Be3CdTe4 (space group P-43m), on the lattice of Be3ZnTe4 / WC / wavenumber of the lowest-lying optical phonon at the Brillouin zone centre (negative if imaginary): 58.65 1/cm
β-GaS (space group P63/mmc), +2.4% shear strain between [1-100] and [0001] / GW (G0W0 from HSE06) / calculated direct band gap: 3.433 eV [experiment: unstrained GaS (P63/mmc): smallest direct gap 2.79 eV (powder, diffuse reflectance)]
monoclinic Ga$_{2}$Se$_{2}$S$_{3}$ (space group C2/m) / HSE06+D3(BJ) / hole conductivity effective mass (directional harmonic mean): 0.315 m_0 / VRH shear modulus G: 18.92 GPa / E$_{VRH}$: 46.47 GPa / frequency of the highest optical mode at Γ in the computed cell: 373.9 1/cm / Hill-averaged Poisson ratio: 0.228
CsTiO6Cl (space group P312), -1.2% biaxial strain in the (0001) plane / r²SCAN / static k value: 13.9
SnSi3 (space group P-6m2), +1% uniaxial strain along [0001], other dimensions held / GFN1-xTB (tight binding) / strain energy: 1.138 meV/atom / uniaxial stress (tension positive): 1.425 GPa
trigonal Lu$_{2}$S$_{2}$Te (space group P-3m1) / GGA-PBEsol / electron band mass: 0.36 m_0
monoclinic KNaZnS$_{2}$ (space group C2/c) / SevenNet-0 (machine-learned potential) (remark: without LO-TO splitting) / highest Γ-point phonon frequency: 292 1/cm
tetragonal SrAg$_{2}$PbS$_{4}$ (space group I-42m), [100] axis strained uniaxially by +0.75% / GGA-PBEsol / wavenumber of the lowest-lying optical phonon at the Brillouin zone centre (negative if imaginary): 53.67 1/cm